First-principles data

At the HSE06@PBE level, the (100) surface of HfGeO4 [Cmmm] (13.0 Å film) shows an ionisation energy of 9.23 eV.
According to BLYP, the (0 0 1) rock-salt SnSe surface [Fm-3m, #225] (film thickness 6.0 Å) has an ionisation energy of 4.03 eV. As measured, SnSe (orthorhombic (GeS-type, Pnma)) has an ionisation energy of 4.92 eV ((100) face, XPS secondary cut-off).
At the PBE+D3(BJ) level, a sheet of H2ZnO2 [P-3m1] (3 layers) shows an ionisation energy of 3.85 eV.
According to HSE06, the (0001) hexagonal Na3Bi surface [P63/mmc, #194] (film thickness 14.4 Å) has an ionisation energy of 3.10 eV.
At the r2SCAN+D4 level, a sheet of Sb2SeTe2 [R3m] (2 layers) (remark: doubtful) shows an ionisation energy of 5.35 eV.
According to PBEsol, the (11-20) Sn2GeSTe2 surface [P3m1, #156] (film thickness 8.4 Å) has an ionisation energy of 4.64 eV.
According to LDA, the (0 0 1) face of lime (CaO) (film thickness 14.5 Å) has an ionisation energy of 4.38 eV.
According to PBE+D3(BJ), the (0001) surface of beta-Si3N4 [P63/m] (5.9 Å film) has an ionisation energy of 6.09 eV.
According to PBE, the (001) surface of orthorhombic NaTaO3 [Pnma] (5.5 Å film) has an ionisation energy of 6.05 eV.
According to PBEsol, the (110) surface of zinc-blende GaAs [F-43m] (8.0 Å film) has an ionisation energy of 4.99 eV. When it is measured, the ionisation energy is 5.56 eV ((110) face).
At the HSE06@PBE level, the (100) surface of Sr2MgB2O6 [C2/m] (12.0 Å film) shows an ionisation energy of 5.76 eV.
At the PBE level, the (1 0 0) ordered Sn0.5Si0.5O2 surface [I-4, #82] (film thickness 7.9 Å) shows an ionisation energy of 8.35 eV.